First-principles data

Within r2SCAN+rVV10, LiBiSe3 [R-3c] is found to have a DOS within ~0.2 eV of EF of 0.481 states/eV per atom.

Within PBEsol, TlIn [R-3m] is found to have a DOS within ~0.2 eV of EF of 0.456 states/eV per atom, a mean carrier speed at the Fermi energy of 12.20 10⁵ m/s, a Drude plasma energy ħω_p averaged over directions of 9.273 eV, a basal-plane Drude plasma energy ħω_p of 9.219 eV, a c-axis Drude plasma frequency of 9.379 eV and a product of resistivity and electron mean free path, averaged over directions of 8.465 10⁻¹⁶ Ω m².

Ni3Al4 [C2/m] ((100) plane strained biaxially by +2.4%, remaining dimensions unchanged) was studied in PBE, where its DOS within ~0.2 eV of EF equals 0.513 states/eV per atom.

Mn2CoPt [P4/mmm] was studied in WC, where its DOS within ~0.2 eV of EF equals 0.527 states/eV per atom, its mean carrier speed at the Fermi energy equals 3.437 10⁵ m/s, its electron spin polarization in an energy window around EF equals 73.75 % and its largest on-site spin moment equals 3.369 μB.

FeCo2Pd [P4mm] ((110) biaxial strain, ε = +3.6%) was studied in PW91, where its DOS within ~0.2 eV of EF equals 0.870 states/eV per atom, its mean carrier speed at the Fermi energy equals 3.336 10⁵ m/s, its electron spin polarization in an energy window around EF equals -63.84 % and its largest on-site spin moment equals 2.857 μB.

ordered FeS0.25Te0.75 [Pmm2] was studied in PBEsol, where its DOS within ~0.2 eV of EF equals 0.729 states/eV per atom, its electron spin polarization in an energy window around EF equals -17.16 % and its largest on-site spin moment equals 1.993 μB.

VGe2Sb [R3m] was studied in PBE, where its DOS within ~0.2 eV of EF equals 0.800 states/eV per atom and its mean carrier speed at the Fermi energy equals 2.337 10⁵ m/s.

Within rSCAN, IrNi3Si4 [Pm] ((010) biaxial strain, ε = -1.5%) is found to have a DOS within ~0.2 eV of EF of 0.259 states/eV per atom.

Within PBEsol, ordered Ta0.5Nb0.5Ru3 [P4/mmm] (+2.4% [001]/[110] shear strain) is found to have a DOS within ~0.2 eV of EF of 1.136 states/eV per atom, a strain energy per atom of 4.932 meV atom⁻¹ and a σ_shear of 4.551 GPa.

Within PBE, HfTiVN3 [P3m1] ((11-20) biaxial strain, ε = +1.6%) (remark: doubtful) is found to have a DOS within ~0.2 eV of EF of 0.533 states/eV per atom, a strain energy per atom of 8.164 meV atom⁻¹ and a mean in-plane stress σ∥ (positive = tensile) of 8.032 GPa.

Within r2SCAN, Cu2Mn2AsBi [P4mm] is found to have a DOS within ~0.2 eV of EF of 0.400 states/eV per atom, an electron spin polarization in an energy window around EF of -27.47 % and a largest on-site spin moment of 4.091 μB.

Within LDA, manganese telluride [P63/mmc] ((11-20) biaxial strain, ε = +1%) (remark: doubtful) is found to have a DOS within ~0.2 eV of EF of 0.211 states/eV per atom.

Within PBE, CoPdGe2 [P21] (lattice fixed to that of RuPdGe2) is found to have a DOS within ~0.2 eV of EF of 0.515 states/eV per atom.

GeSn3C6 [Cm] was studied in PBE, where its DOS within ~0.2 eV of EF equals 0.235 states/eV per atom.

Within PBE, PbSnBi2 [P3m1] (lattice fixed to that of PbGeBi2) is found to have a DOS within ~0.2 eV of EF of 0.469 states/eV per atom.

Within MS2, Zr3Cu [Pm-3m] (-1.5% strain applied along the [111] axis) is found to have a DOS within ~0.2 eV of EF of 1.223 states/eV per atom, a mean carrier speed at the Fermi energy of 2.864 10⁵ m/s, a strain energy per atom of 1.193 meV atom⁻¹ and a uniaxial tensile stress (negative in compression) of -1.394 GPa.

ordered Si0.5Sn0.5 [Cm] ((100) biaxial strain, ε = -2%) was studied in PBEsol, where its DOS within ~0.2 eV of EF equals 0.108 states/eV per atom, its strain energy per atom equals 8.962 meV atom⁻¹ and its mean in-plane stress σ∥ (positive = tensile) equals -2.639 GPa.

Within LDA, a nanosheet of WNbTe4 (biaxial strain ε∥ = -1%) is found to have a DOS within ~0.2 eV of EF of 0.338 states/eV per atom.

Within LDA, α-tungsten diphosphide (+1.2% strain applied along the [001] axis) is found to have a DOS within ~0.2 eV of EF of 0.248 states/eV per atom, a strain energy per atom of 1.895 meV atom⁻¹ and a uniaxial tensile stress (negative in compression) of 3.796 GPa.

RuNbO4 [Cmmm] was studied in PBE, where its DOS within ~0.2 eV of EF equals 0.652 states/eV per atom and its largest on-site spin moment equals 0.004 μB.

Within PBEsol+D3(BJ), LiGa3 [Pm-3m] (on the lattice of LiAl3) is found to have a DOS within ~0.2 eV of EF of 0.316 states/eV per atom.

YAg2 [I4/mmm] (+0.75% [110]/[001] shear strain) was studied in PBE, where its DOS within ~0.2 eV of EF equals 0.428 states/eV per atom, its mean carrier speed at the Fermi energy equals 5.566 10⁵ m/s, its strain energy per atom equals 0.104 meV atom⁻¹ and its σ_shear equals 0.215 GPa.

HfZr4CN4 [R3m] ((0001) biaxial strain, ε = +3%) was studied in PBE, where its DOS within ~0.2 eV of EF equals 0.311 states/eV per atom, its strain energy per atom equals 30.32 meV atom⁻¹ and its mean in-plane stress σ∥ (positive = tensile) equals 13.06 GPa.

Within TPSS, ordered Hf0.75Zr0.25N [Imm2] (-1% strain applied along the [010] axis) is found to have a DOS within ~0.2 eV of EF of 0.235 states/eV per atom.

Si5CGe4 [R3m] (+3% strain applied along the [1-100] axis) was studied in rev-vdW-DF2, where its DOS within ~0.2 eV of EF equals 0.049 states/eV per atom.

alpha-Sn [Fd-3m] was studied in r2SCAN, where its DOS within ~0.2 eV of EF equals 0.030 states/eV per atom, its arithmetic mean of the Voigt and Reuss shear moduli equals 25.27 GPa, its VRH Young's modulus equals 63.33 GPa, its second-order elastic constant C11 equals 66.56 GPa, its second-order elastic constant C12 equals 30.87 GPa and its second-order elastic constant C44 equals 31.90 GPa. When it is measured, the C11 is 69 GPa (inelastic neutron scattering), the C12 is 29.3 GPa (gray tin) and the C44 is 36.2 GPa (gray tin, 300 K). When Sn (I41/amd) is measured, the shear modulus is 20 GPa and the Young's modulus is 53.94 GPa (polycrystal, 298 K).

Within PBE, La3GaBr3 [Pm-3m] is found to have a DOS within ~0.2 eV of EF of 0.312 states/eV per atom.

Within PBEsol, FeCo2Te4 [C2/m] (at p = 5 GPa) is found to have a DOS within ~0.2 eV of EF of 0.689 states/eV per atom, an electron spin polarization in an energy window around EF of -10.45 % and a largest on-site spin moment of 1.084 μB.

hafnium disilicide [Fm-3m] was studied in SCAN, where its DOS within ~0.2 eV of EF equals 0.781 states/eV per atom, its mean carrier speed at the Fermi energy equals 4.398 10⁵ m/s and its relative energy E_rel (reference: Cmcm structure) equals 853.1 meV atom⁻¹.

Ni2CuIn [Amm2] was studied in PBEsol, where its DOS within ~0.2 eV of EF equals 0.466 states/eV per atom.

Within PBE, PtPdGeSi [P21/m] is found to have a DOS within ~0.2 eV of EF of 0.284 states/eV per atom.

Within r2SCAN, titanium monosilicide [Cmmm] (-1.6% strain applied along the [001] axis) is found to have a DOS within ~0.2 eV of EF of 0.552 states/eV per atom.